{"formula": "Nb4TaCu15S20", "sg": "P-42m", "xc": "HSE06 hybrid DFT", "calculated energy band gap [eV]": 2.65}
{"formula": "BiK2TeS", "sg": "P-1", "xc": "HSE06 hybrid DFT", "calculated energy band gap [eV]": 1.88}
{"formula": "ZnNa2Si2P4", "sg": "P-4m2", "xc": "HSE06 hybrid DFT", "calculated energy band gap [eV]": 0.95}
{"formula": "TiGe2O6", "sg": "C2", "xc": "HSE06 hybrid DFT", "calculated energy band gap [eV]": 6.12}
{"formula": "Ga4Zn4BaCs2Sb8O32", "sg": "P-4", "xc": "r2SCAN meta-GGA", "calculated energy band gap [eV]": 2.30}
{"formula": "ordered Cd0.25Zn0.75S", "sg": "I-42m", "xc": "DD-r²SCANH with spin-orbit coupling", "calculated energy band gap [eV]": 3.46, "lab value": "Cd0.25Zn0.75S (alloy, P63mc): band gap = 3.2 eV (film, optical absorption)"}
{"formula": "AlPSeS3", "sg": "P-4", "xc": "HSE06+D3", "calculated energy band gap [eV]": 2.76}
{"formula": "Ba5Sn3O", "sg": "I4/mcm", "xc": "r²SCAN+rVV10", "calculated energy band gap [eV]": 0.00}